r2SCAN+rVV10 predicts that Al2S2ClBr (Cm) has a calculated lowest direct band-gap energy E_dir of 3.841 eV.
PET-OMat-S (machine-learned potential) gives Al1 Cu2 Ge1 La2 (No. 187) a ΔE_f of -0.48 eV atom⁻¹.
DFT-HSE06 predicts that Au2 F8 Li1 Na1 (No. 12) (remark: doubtful: two programs disagree under PBEsol) has a softest optical mode frequency at q = 0 (negative if unstable) of -77.24 1/cm.
DFT-HSE06 gives Hg5S2Se2Te (R3m) a calculated band gap of 0.00 eV.
SevenNet-l3i5 (machine-learned potential) predicts that Ta2IrAl3 (P63/mmc) has a bulk modulus B_0 of 184 GPa.
r2SCAN+rVV10 predicts that BaTiAs2O8 (P-3m1) has a harmonic mean of the directional hole effective masses of 1.815 m_e.
MS2 gives Pd1 Rh2 (No. 139) a ΔE_f of 0.06 eV atom⁻¹.
EAM (force field) predicts that Fe2Pd3Au (P4/mmm) has a stiffness matrix element C44 of 74.47 GPa, a VRH Poisson's ratio of 0.381, a longitudinal wave velocity of the polycrystalline aggregate of 4.318 km/s, a S-wave velocity of the polycrystalline material of 1.894 km/s and a Debye temperature from elastic wave velocities of 263.3 K.
DFT-HSE06 gives S1 Sc2 Se1 (No. 194) an atomic volume of 18.7 Å³ per atom.
DFT-r2SCAN gives Ru4GeSi3 (R3) an atomic volume of 13.3 Å³ per atom.
PET-OMAD-S (machine-learned potential) predicts that Zn3WN4 (I-42m) has a ΔE_f of -0.35 eV atom⁻¹.
DFT-PBEsol predicts that Hg1 S4 Se4 Zn7 (No. 156) has an atomic volume of 21.4 Å³ per atom.
DFT-PBEsol predicts that chalcopyrite zinc tin nitride (No. 122) (at 7.5 gigapascals) has an atomic volume of 12.8 Å³ per atom.
PET-OMat-S+D3(BJ) (machine-learned potential) predicts that orthorhombic cadmium diphosphide ([010] axis strained uniaxially by -0.5%) has an atomic volume of 22.9 Å³ per atom. Experiment gives unstrained CdP2 (Pna21) a volume of 23.07 Å³/atom (diffraction).
DFT-PBEsol predicts that α-cristobalite germanium dioxide has a stiffness matrix element C44 of 43.50 GPa, a highest Gamma-point phonon wavenumber of the calculated cell of 907.9 1/cm, a VRH Poisson's ratio of 0.072, a longitudinal wave velocity of the polycrystalline aggregate of 3.639 km/s, a S-wave velocity of the polycrystalline material of 2.471 km/s and a Debye temperature from elastic wave velocities of 326.3 K. Experimentally, GeO2 (amorphous) has a Poisson's ratio of 0.192. Experimentally, GeO2 (rutile, P42/mnm) has a longitudinal speed of sound of 8.56 km/s (293 K, Hill average of single-crystal elastic constants, ultrasonic pulse) and a transverse speed of sound of 4.9 km/s (298 K). Experimentally, GeO2 (tetragonal, P42/mnm) has a Debye temperature of 870 K.
HISS gives Al5 Bi2 P1 Sb2 (No. 160) (+1.6% biaxial strain parallel to (0001), zero out-of-plane strain) a calculated band gap of 0.70 eV.